Computed values

CoNi3Si8 in P4/mmm by LDA -> near-Fermi-level density of states (DOS, window half-width ≈ 0.4 eV) 0.200 states/eV per atom
Y2O3 in P21/m by PBE0@PBE -> computed VBM–CBM gap 5.29 eV; vs lab value: Y2O3 (Ia-3): band gap 5.6 eV (approximate)
CrN in P-6m2, on the lattice of MoN by PBE -> near-Fermi-level density of states (DOS, window half-width ≈ 0.2 eV) 0.953 states/eV per atom, average vF 2.289 10⁵ m/s, electron spin polarization in an energy window around EF 40.76 %, maximum site-projected spin moment 0.808 μ_B; vs lab value: unstrained CrN (NaCl type): ordered moment 2.4 μB (for Cr, low temperature, neutron diffraction)
BiScPI in P3m1 by PBE+D3(BJ) -> enthalpy of formation -0.36 eV atom⁻¹
AlB2As3 in P-3m1, at 0.5 GPa by HSE06 -> computed VBM–CBM gap 0.00 eV
Na3PaF8 in I4/mmm, +2.4% uniaxial strain along [001] by r2SCAN+rVV10 -> energy relative to the unstrained structure 2.205 meV atom⁻¹, applied uniaxial stress (σ > 0 for tension) 2.251 GPa
Ta3VSe8, nanosheet by HSE06 -> computed VBM–CBM gap 0.00 eV
SrZn2Sb2 in P-3m1, at 1 GPa by PBEsol -> ΔV/V -1.986 %
Sc3Ge2N3O4 in I-4m2 by r²SCAN -> ρ_calc 5.055 g/cm^3, mean nearest-neighbour distance 1.956 Å, a 3.669 Å, c lattice constant 18.85 Å, mean bond length between the Ge site and its 5 nearest neighbours 1.858 Å
Ti2NbTa2C5 in R3m by r²SCAN -> average volume per atom 10.8 Å3/atom
NiFePBr, nanosheet by PBEsol -> a 3.469 Å, b 3.709 Å, mean nearest-neighbour distance 2.194 Å, thickness d from the bottommost to the topmost atom 2.778 Å, shortest Fe–neighbor distance in the first coordination shell 2.155 Å, maximum first-shell bond length around iron 2.552 Å
cubic SrVO3 in Pm-3m, spins ferromagnetic by LDA (VWN) -> near-Fermi-level density of states (DOS, window half-width ≈ 0.4 eV) 0.325 states/eV per atom
In5GaSe6, nanosheet, -1.5% biaxial strain in its plane by PBE0@PBE (remark: doubtful) -> EA 3.65 eV
Ta2TiVC4 in C2/m, -2.4% uniaxial strain along [010] by PW91 -> near-Fermi-level density of states (DOS, window half-width ≈ 0.2 eV) 0.400 states/eV per atom
vacancy-ordered double perovskite Cs2SnCl6 by LDA (remark: without LO-TO splitting) -> maximum zone-center phonon frequency (no LO-TO splitting) 302 cm^-1; vs lab value: highest zone-centre phonon 308 cm⁻¹ (vacancy-ordered double perovskite, powder, Raman spectroscopy)
ZnHgSSe in R3m, -0.5% biaxial strain in the (0001) plane by Stillinger-Weber (force field) -> energy relative to the unstrained structure 0.452 meV atom⁻¹, mean in-plane stress σ∥ (positive = tensile) -0.602 GPa
tetragonal BaTiO3 by PBEsol -> lowest Γ-point phonon frequency excluding acoustic modes (imaginary reported as negative) -117.0 cm^-1
CuGaO2 in P4mm by vdW-DF-C09 -> average volume per atom 11.3 Å3/atom; vs lab value: CuGaO2 (R-3m): volume 11.32 Å³/atom (diffraction)
SrNbO3 in P4/mbm, -0.8% uniaxial strain along [001] by LDA -> mean strain normal to the load axis 0.259 %
Pb2CGe in P3m1 by PBE -> near-Fermi-level density of states (DOS, window half-width ≈ 0.4 eV) 0.290 states/eV per atom
PtAl4 in Ccce by PET-OMat-S (machine-learned potential) -> average volume per atom 17.8 Å3/atom
Hg3ZnTe4 in P-4m2, -1.2% biaxial strain in the (001) plane by PET-OMAD-S (machine-learned potential) -> average volume per atom 32.6 Å3/atom
B20 PtAl in P213, at 4 GPa by r²SCAN -> average volume per atom 14.2 Å3/atom
AlN in P63/mmc by PBEsol+D3 -> average volume per atom 8.4 Å3/atom; vs lab value: AlN (P63mc): volume 10.43 Å³/atom (diffraction)
SnGeSiN4 in Cm, +0.5% biaxial strain in the (001) plane by PBE+D3(BJ) -> computed Eg (direct) 1.225 eV
In3GaAs4 in P-43m by AM05 -> K0 58 GPa
NaCl-type SnAs, at 3 GPa by PBEsol -> near-Fermi-level density of states (DOS, window half-width ≈ 0.2 eV) 0.299 states/eV per atom, average vF 15.53 10⁵ m/s, direction-averaged ωp 9.136 eV, orientation-averaged ρλ product 9.026 10⁻¹⁶ Ω m²
Sn4S5Se3 in Cm by r2SCAN+rVV10 (remark: doubtful) -> hole effective mass (harmonic mean over directions) 0.688 m_e
ilmenite-type MgSiO3, +1.5% biaxial strain in the (0001) plane by rigid-ion Morse (force field) -> average volume per atom 9.5 Å3/atom; vs lab value: unstrained MgSiO3 (R-3): volume 8.75 Å³/atom (diffraction)
brannerite-type ZnV2O6 in C2/m, -3.6% uniaxial strain along [010], other dimensions held by PBEsol -> computed VBM–CBM gap 2.20 eV; vs lab value: unstrained ZnV2O6 (C2/m): band gap 2.09 eV (powder, diffuse reflectance)
Sn4SSe2Te in Pmm2, +2% biaxial strain in the (001) plane by PBEsol -> a 4.293 Å, b 6.129 Å, c lattice constant 8.366 Å, ρ_calc 5.978 g/cm^3, mean nearest-neighbour distance 2.904 Å, shortest Sn–neighbor distance in the first coordination shell 2.807 Å
MgZnSnSe4 in C2/m by PBE -> enthalpy of formation -0.56 eV atom⁻¹